First-principles data

formula, space group, system, measured, theory, remark, result
CaGeF6, R-3, -, -, PBEsol, -, average ε_∞ 2.009; long-wavelength index of refraction (isotropic average) 1.417; birefringence Δn (n_e − n_o) 0.005
Pb2ZrTiO6, Pm, -, "PbZr0.5Ti0.5O3 (alloy, P4mm): refractive index 2.54 (film, ellipsometry at 633 nm); PbZr0.5Ti0.5O3 (perovskite, P4mm): electronic permittivity 5.64 (film, spectroscopic ellipsometry)", PBEsol, -, average ε_∞ 5.127; long-wavelength index of refraction (isotropic average) 2.264
NaScBi2O6, R3, -1.5% biaxial strain in the (0001) plane, -, r2SCAN+D3(BJ), doubtful, average ε_∞ 5.688; long-wavelength index of refraction (isotropic average) 2.385
cubic strontium nitride fluoride (Sr2NF), Fd-3m, -, -, r2SCAN, -, average ε_∞ 4.291; long-wavelength index of refraction (isotropic average) 2.071; birefringence Δn (n_e − n_o) 0.000
triclinic Cs2Be2Br3Cl3, P1, -, -, r2SCAN+D4, -, average ε_∞ 2.599; long-wavelength index of refraction (isotropic average) 1.612
tetragonal BeMgSi2P4, I-4, -, -, PBEsol, doubtful, average ε_∞ 9.542; Tr(κ_L)/3 at room temperature 29.82 W/m·K; κ_L perpendicular to c at room temperature 30.48 W/m·K; κ_L along the c axis at room temperature 28.50 W/m·K; orientation-averaged phonon thermal conductivity at room temperature for isotopically pure material 30.51 W/m·K; long-wavelength index of refraction (isotropic average) 3.089
orthorhombic RbBa2TaO5, Immm, +1.6% biaxial (010) strain at constant perpendicular cell length, -, PBEsol, -, average ε_∞ 4.166; long-wavelength index of refraction (isotropic average) 2.041; lowest zone-center optical phonon frequency (negative if imaginary) 32.28 cm-1
Ag2BiGaTe4, I-4, -, -, r2SCAN+D3(BJ), -, average ε_∞ 10.62; long-wavelength index of refraction (isotropic average) 3.259
tetragonal NaAgCdGeSe4, I-4, -, -, r2SCAN+D3(BJ)-ATM, doubtful, average ε_∞ 6.202; long-wavelength index of refraction (isotropic average) 2.490
trigonal BaSrSeSO8, P3m1, -, -, r2SCAN, -, average ε_∞ 2.438; long-wavelength index of refraction (isotropic average) 1.561; birefringence Δn (n_e − n_o) -0.021
LiNbO3-type ZnSnO3, R3c, +4.5% uniaxial strain along [1-100], -, PBEsol, doubtful, average ε_∞ 5.116; long-wavelength index of refraction (isotropic average) 2.262
KNa2VO4, I-42m, at 2.5 GPa, -, LDA, -, average ε_∞ 2.954; long-wavelength index of refraction (isotropic average) 1.719; birefringence Δn (n_e − n_o) 0.008
orthorhombic cadmium hafnate (CdHfO3), Cmcm, -, -, r2SCAN+D3(BJ), -, average ε_∞ 4.711; long-wavelength index of refraction (isotropic average) 2.170
trigonal CsPbTlCl6, P312, biaxially strained by -1% in the (11-20) plane, -, PBEsol, -, average ε_∞ 3.090; long-wavelength index of refraction (isotropic average) 1.758
tetragonal NaCd2InSe4, I-42m, -, -, r2SCAN+D4, -, average ε_∞ 5.641; long-wavelength index of refraction (isotropic average) 2.375
Sr2HfPtO6, C2/m, -, -, r2SCAN+D3(BJ)-ATM, -, average ε_∞ 5.102; long-wavelength index of refraction (isotropic average) 2.259